Calculated properties

## CoAl3O6 in R3
r²SCAN results
calculated energy band gap: 2.43 eV

## tetragonal Al4C2SeS in I-4
perturbation theory (r²SCAN) results
optical dielectric constant (AMSET input): 6.3

## cubic MnIrCl6 (manganese iridium chloride) in Fm-3m
r²SCAN results
density: 3.45 g/cm^3
energy above the lowest-energy combination of other phases: 274 meV atom⁻¹
cohesive energy per atom: 3.03 eV per atom
density of states at the Fermi level: 0.54 per eV per atom

## orthorhombic V2Mn3Ga intermetallic in Cmmm, (1 0 0) face
r²SCAN results
workfunction: 4.60 eV

## CaAs2P in P-1
Boltzmann equation in r²SCAN results
remark: without scattering by electrons
ratio of largest to smallest principal lattice thermal conductivity at 300 K from the phonon Boltzmann equation at the r²SCAN level: 1.79
lattice thermal conductivity along the least conductive direction at 300 K (BTE, r2SCAN): 2.42 W/m-K
r²SCAN-calculated mean κ_ph at 300 K: 3.26 W/m-K

## hexagonal La7Pd3 intermetallic in P63mc
r²SCAN results
net magnetic moment μ: 0.00 μB per atom

## CsMg4Sb2P in P4/mmm
r²SCAN+rVV10 results
net magnetic moment μ: 0.00 μB per atom

## tetragonal Hf2ZnSb3 (hafnium zinc antimonide) in P-4m2, (1 1 0) face
r²SCAN results
surface energy γ: 1.00 J m⁻²

## wurtzite ZnS in P63mc
HSE06, without spin-orbit coupling results
calculated band gap energy E_g of the photodiode material: 3.35 eV

## MnCoP in Pnma
r²SCAN results
maximum local magnetic moment: 3.15 μB
magnitude of the spin polarisation P at the Fermi energy: 48 %
energy advantage of parallel spin alignment over the best alternative arrangement: 49 meV per magnetic atom

## tetragonal Ti4NbN4 (titanium niobium nitride) in I4/m
r²SCAN results
formation energy: -1.72 eV per atom

## monoclinic Bi3Te2Se2 in C2/m
G₀W₀@r²SCAN results
G0W0 electron lifetime at 2 eV: 5.1 fs
electron IMFP at 2 eV (G0W0): 2.7 nm
electron IMFP at 5 eV (G0W0): 2.2 nm
inelastic lifetime τ of 2 eV holes in the G0W0 approximation: 16.5 fs
hot-hole inelastic mean free path λ_h at 2 eV from one-shot GW: 5.3 nm

## monoclinic Mg3TeSe2 in Cc
perturbation theory (r²SCAN) results
optical dielectric constant (AMSET input): 4.5

## cubic Tm4RhAg intermetallic in F-43m, (1 1 0) face
r²SCAN results
workfunction: 3.29 eV

## Y4ZnGa3 in Imm2
r²SCAN results
maximum local magnetic moment: 0.11 μB
net magnetization: 0.05 T
magnitude of the spin polarisation P at the Fermi energy: 34 %
energy advantage of parallel spin alignment over the best alternative arrangement: 13 meV per magnetic atom

## Pb3Ga3SbSi2O14 in P321
G₀W₀@r²SCAN (with r²SCAN's spin-orbit coupling added) results
calculated G0W0+SOC direct band gap: 4.94 eV
calculated energy of the minimum direct gap above E_g in G₀W₀ with SO coupling: 0.23 eV

## Zn4SeS3 in Pmn21
perturbation theory (r²SCAN) results
optical dielectric constant (AMSET input): 5.6

## orthorhombic MgBe2Se3 (magnesium beryllium selenide) in Cmc21, (3 1 0) face
r²SCAN results
surface energy γ: 0.47 J m⁻²

## orthorhombic HfNiBi intermetallic in Pmma
r²SCAN+rVV10 results
average volume per atom: 21.8 Å³/atom

## orthorhombic Bi4Se3S3 in Pmc21
perturbation theory (r²SCAN) results
optical dielectric constant (AMSET input): 13.6

## hexagonal DyAuIn intermetallic in P-62m, gap: HSE06, wavelength: 193, period: 100, width: 30, height: 150
PBEsol, with independent particles results
refractive index n of the film at 193 nm: 1.24
extinction coefficient k of the film at 193 nm: 1.84

## tetragonal LaCu6Si2 (lanthanum copper silicide) in P4/mmm
r²SCAN results
formation energy: -0.29 eV per atom

## monoclinic Cu2GaS3 (copper gallium sulfide) in Cc
HSE results
net magnetic moment μ: 0.14 μB per atom

## rhombohedral Sr6CdSn(BO3)6 in R-3
r²SCANh results
remark: without LO-TO splitting
ω_max(Γ): 1354 cm-1

## Ni2Mn3O8 in R-3m, temperature: 300
Boltzmann equation in the hybrid HSE06 results
mean frequency-normalised phonon linewidth at 300 K from HSE06 Boltzmann transport: 1.09 %
off-diagonal fraction κ_OD/κ_L at 300 K from phonon Boltzmann transport at the HSE06 level: 2.45 %

## cubic Sc3TaOs4 intermetallic in Im-3m, (4 1 1) face
r²SCAN results
surface energy γ: 2.73 J m⁻²

## orthorhombic In4S3 (indium sulfide) in Pnnm
HSE results
calculated minimum direct energy gap: 1.05 eV

## monoclinic AgCdGaTe3 (silver cadmium gallium telluride) in Cm
r²SCAN results
modulus of rigidity: 16 GPa
Young's modulus of elasticity: 42 GPa

## tetragonal Tl2GeTe5 in P4/mbm
r²SCAN+rVV10 results
average volume per atom: 32.3 Å³/atom

## CaMg2Al2N4 in Cm
HSE results
formation energy: -1.13 eV per atom

## cubic Na3TeF in Pm-3m
r²SCAN results
lattice contribution to the thermal conductivity along a at 300 K (Boltzmann transport, r2SCAN functional): 1.77 W/m-K
κ_lat,b (300 K, BTE, r2SCAN): 1.77 W/m-K
c-axis lattice thermal conductivity at 300 K from the Boltzmann transport equation with r2SCAN: 1.77 W/m-K
phonon mean free path at 50% cumulative lattice thermal conductivity at 300 K (BTE, r2SCAN): 5.8 nm
Tr(κ_L)/3 of the isotopically pure material at 300 K (BTE, r2SCAN functional): 1.78 W/m-K
4ph scattering rate Γ_4ph normalised by the total rate for heat-carrying modes at 300 K (BTE with r2SCAN force constants): 18.5 %

## tetragonal triiron silicide in P4/mmm
r²SCAN results
maximum local magnetic moment: 2.87 μB
net magnetization: 1.81 T
magnitude of the spin polarisation P at the Fermi energy: 19 %
energy advantage of parallel spin alignment over the best alternative arrangement: 17 meV per magnetic atom
measured: Fe3Si (DO3 ordered, Fm-3m): ordered moment = 1.35 μB (for Fe, polarized neutron diffraction); Fe3Si (Fm-3m): saturation magnetisation = 1.24 T